Calculated properties

SOGGA run on 1T-Li2NiO2, spins up-up-down finished: largest local magnetic moment (spin contribution) = 1.505 μB, relative energy E_rel (ferromagnetic start = 0) = 31.10 meV per Ni atom
rVV10 run on Na2OsCl6 (R-3), -1.5% biaxial strain in the (0001) plane finished: largest local magnetic moment (spin contribution) = 1.267 μB, energy difference ΔE with respect to the unstrained lattice = 1.524 meV atom⁻¹, average in-plane normal stress (+ tensile, − compressive) = -0.718 GPa
r2SCAN run on cubic spinel CoFe2O4 finished: largest local magnetic moment (spin contribution) = 4.132 μB
TASK run on CrIBr2 (C2), spins alternating (100) planes finished: largest local magnetic moment (spin contribution) = 3.370 μB
OFR2 run on CsKRhF6 (P3m1) finished: largest local magnetic moment (spin contribution) = 0.696 μB
LDA run on NiAl2S4 (C2/m) finished: largest local magnetic moment (spin contribution) = 0.724 μB
MS2 run on BaCuSnF6 (C2) finished: largest local magnetic moment (spin contribution) = 0.782 μB
r2SCAN run on Cs2CuCo3F12 (R-3m) finished: largest local magnetic moment (spin contribution) = 3.110 μB
PBEsol run on Cr4PdAlS8 (F-43m), spins parallel finished: largest local magnetic moment (spin contribution) = 2.736 μB, density of states within about 0.4 eV of the Fermi energy = 0.450 states/eV per atom, degree of spin polarisation around EF = 65.70 %
PBEsol+U run on CsMnBr3 (Pm-3m), on the lattice of CsMnCl3 finished: largest local magnetic moment (spin contribution) = 4.534 μB; vs measured: unstrained CsMnBr3 (P63/mmc): ordered moment = 3.3 μB (for Mn, neutron diffraction)
HSE06 run on ScInGaCrO6 (R3) finished: largest local magnetic moment (spin contribution) = 2.612 μB
rev-vdW-DF2 run on TiSnVS6 (P-31c) finished: largest local magnetic moment (spin contribution) = 0.287 μB
HSE06 run on C6H18Cr2N12 (R-3), +0.8% uniaxial strain along [1-100] finished: largest local magnetic moment (spin contribution) = 2.732 μB
rSCAN run on LiMgFeO3 (Imm2) finished: largest local magnetic moment (spin contribution) = 4.034 μB
r2SCAN run on CmS2 (P21/m) finished: largest local magnetic moment (spin contribution) = 6.726 μB
r2SCAN run on BiVCl6 (R-3) finished: largest local magnetic moment (spin contribution) = 1.860 μB
PBEsol run on Ba2ScFeO6 (P4/mmm), P4/mmm order with 67% unlike pairs finished: largest local magnetic moment (spin contribution) = 2.415 μB, energy difference ΔE with respect to the Fm-3m ordered configuration = 29.53 meV atom⁻¹
PBEsol run on VI3 (C2/m) finished: largest local magnetic moment (spin contribution) = 1.915 μB
PBEsol+SOC run on NpNi2Si2 (I4/mmm), +0.75% biaxial strain in the (110) plane finished: largest local magnetic moment (spin contribution) = 3.000 μB, maximum magnitude of the site-projected orbital moment = 3.178 μB
r²SCAN+D3(BJ) run on C4H8CuN2O4 (P21/c), at 2 GPa finished: largest local magnetic moment (spin contribution) = 0.671 μB
r2SCAN run on Ca2CrVO6 (C2/m), on the lattice of Ca2CrTaO6 finished: largest local magnetic moment (spin contribution) = 2.722 μB
AM05 run on TlCoCl3 (P63/mmc), spins 90° spiral finished: largest local magnetic moment (spin contribution) = 2.364 μB, total energy relative to the calculation initialised with parallel magnetic moments = 45.38 meV per Co atom
r2SCAN run on CoPt2Pd5 (I4/mmm), spins alternating (101) planes finished: largest local magnetic moment (spin contribution) = 2.379 μB
PBEsol run on TaMo3O8 (R-3) (remark: doubtful: the result may have an error that comes from the set-up or the analysis) finished: largest local magnetic moment (spin contribution) = 1.388 μB
HISS run on CdCo3O4 (R-3m) finished: largest local magnetic moment (spin contribution) = 2.651 μB
HSE06 run on BaFe4O7 (P63/m), +1.5% uniaxial strain along [1-100] (remark: not the ground state) finished: largest local magnetic moment (spin contribution) = 4.208 μB, energy difference ΔE with respect to the unstrained lattice = 1.344 meV atom⁻¹, longitudinal stress in uniaxial tension (+) or compression (−) = 2.108 GPa
revM11 run on Mg2CrTaN4 (P2/m) finished: largest local magnetic moment (spin contribution) = 2.921 μB
r2SCAN run on CdLa2MnO6 (R3), R3 order with 43% unlike pairs finished: largest local magnetic moment (spin contribution) = 2.663 μB, energy difference ΔE with respect to the R-3 ordered configuration = 83.03 meV atom⁻¹
r2SCAN run on RaVF6 (R-3m) finished: largest local magnetic moment (spin contribution) = 0.960 μB
HISS run on Mn2CoS2O4 (Cm), -1.6% uniaxial strain along [010] finished: largest local magnetic moment (spin contribution) = 2.943 μB
HSE06 run on Sr2RuAlO6 (Fm-3m), -1% biaxial strain in the (001) plane (remark: not the ground state) finished: largest local magnetic moment (spin contribution) = 2.067 μB, energy difference ΔE with respect to the unstrained lattice = 2.681 meV atom⁻¹, average in-plane normal stress (+ tensile, − compressive) = -3.607 GPa
HSE06 run on NiRuF6 (P312), -2% uniaxial strain along [1-100] finished: largest local magnetic moment (spin contribution) = 1.802 μB